DFT results

[rVV10] AsS2 (space group C2, #5): computed direct band gap = 1.685 eV
[B3PW91] mercury monoxide (space group P3221, #154): computed direct band gap = 3.120 eV
[LDA] NaLaRuH6 (space group F-43m, #216), strained +2.25% in shear between [001] and [110]: computed direct band gap = 2.314 eV
[HSE06] ScVO4 (space group P2/c), at 6 GPa: computed direct band gap = 3.608 eV; vs measured: ScVO4 (I41/amd) at ambient pressure: optical gap = 3.49 eV (77 K, lowest band of the luminescence excitation spectrum)
[r2SCAN+D3(BJ)-ATM] KAlSiO4 (space group I-4, #82): computed direct band gap = 5.401 eV
[HSE06] K2ZnPbO4 (space group P2/m, #10): computed direct band gap = 2.803 eV
[evGW0@r2SCAN] In4AlAs4Sb (space group R3m, #160) (remark: doubtful: the result may have an error that comes from the set-up or the analysis): computed direct band gap = 0.520 eV
[TASK] Ti2PtNiGe2 (space group R3m, #160), [0001] axis strained uniaxially by -1%: computed direct band gap = 1.471 eV
[r²SCAN] Ge3Se2Te (space group P21/m, #11): computed direct band gap = 0.568 eV
[evGW@r2SCAN] CuAlSTe (space group Cc), +2% biaxial strain in the (001) plane: computed direct band gap = 2.181 eV
[SCAN+rVV10] Sr6ZrO8 (space group Fm-3m, #225), P = 6 GPa: computed direct band gap = 4.352 eV
[HSE06] CaN6 (space group Fddd, #70): computed direct band gap = 4.779 eV
[LDA] ordered Sc0.8Al0.2N (space group I4/m, #87): computed direct band gap = 1.051 eV
[r²SCAN] In2GaAlSb4 (space group I-42m): computed direct band gap = 0.491 eV
[M06-SX] Si7C (space group P-4m2, #115) (remark: doubtful): computed direct band gap = 0.208 eV
[HSE06] Sc2GaN3 (space group Immm, #71), (001) biaxial strain, ε = +2.4%: computed direct band gap = 2.996 eV
[PBEsol+D3(BJ)] Ruddlesden-Popper dibarium stannate (space group I4/mmm, #139), [100] axis strained uniaxially by +4.5%: computed direct band gap = 2.941 eV
[M06-SX] In2AlP2As (space group I-4m2, #119), (001) biaxial strain, ε = -0.8%: computed direct band gap = 1.847 eV
[HSE06] AlGaSe5 (space group I-4, #82), P = 1.5 GPa: computed direct band gap = 2.468 eV
[r²SCAN] MgCd2Se3 (space group Cmc21, #36), (001) biaxial strain, ε = -1%: computed direct band gap = 1.813 eV
[DD-r2SCANH] germanium carbide (space group R3m, #160), keeping the SiC lattice: computed direct band gap = 4.885 eV
[HSE06] gallium monoarsenide, [001] axis strained uniaxially by +1.5%: computed direct band gap = 1.294 eV; vs measured: unstrained GaAs (zincblende, F-43m): band gap = 1.42 eV (297 K, earlier measurement quoted from literature)
[mBJ] zinc monoxide, (10-10) biaxial strain, ε = -2%: computed direct band gap = 2.636 eV; vs measured: unstrained ZnO (P63mc): band gap = 3.3 eV (298 K)
[MN15] BeHg4SSe4 (space group R3m, #160): computed direct band gap = 1.449 eV
[HSE06] InGa2B2As5 (space group R3m, #160), P = 3 GPa: computed direct band gap = 0.286 eV
[HSE06] CaPdTe (space group F-43m, #216): computed direct band gap = 0.785 eV
[HSE06] AgBS2 (space group Cc, #9), P = 4 GPa: computed direct band gap = 1.788 eV
[HSE06] Ba4Zr3PbO12 (space group Im-3m, #229), [111] axis strained uniaxially by +1.6%: computed direct band gap = 3.936 eV, strain energy per atom = 2.547 meV/atom, uniaxial stress (tension positive) = 3.413 GPa
[LDA] ordered AlP0.25As0.75 (space group Pmm2, #25): computed direct band gap = 1.265 eV
[HSE06] CdHg3Te4 (space group I-42m), at 1 GPa: computed direct band gap = 0.367 eV
[r2SCAN+D3(BJ)] NaAgSe (space group F-43m): computed direct band gap = 0.523 eV
[optB88-vdW] KInSe2 (space group P-3m1, #164), keeping the KScSe2 lattice: computed direct band gap = 1.306 eV; vs measured: KInSe2 (C2/c): optical gap = 2.71 eV (at an unstated temperature, from a Tauc plot of absorption, on a film)